Q: What does DFT-PBEsol give for Ti2VCN2 [I4mm]?
A: The crystallographic density D$_{x}$ is 5.628 g cm⁻³, the ⟨d$_{NN}$⟩ is 2.060 Å, the lattice parameter a is 2.958 Å, the lattice parameter c is 12.59 Å and the ⟨d$_{NN}$⟩ (V site, 6-fold coordination) is 2.087 Å.

Task: estimate the DFT-PBE result for B2 RuGa [Pm-3m] (at 3 GPa).
Answer: N(E) within ~0.2 eV of E$_{F}$ 0.939 states/eV per atom and Fermi velocity averaged over the Fermi surface 4.617 10⁵ m/s

Task: estimate the DFT (LDA) result for BeZnS$_{2}$ [No. 156] (+1% uniaxial strain along [0001]).
Answer: average electron effective mass 0.45 m_0

Q: What does DFT-PBEsol give for L12 Pt3Sc [Pm-3m]?
A: The atomic volume is 15.4 Å^3/atom.
Experiment gives it a volume of 15.50 Å³/atom (diffraction).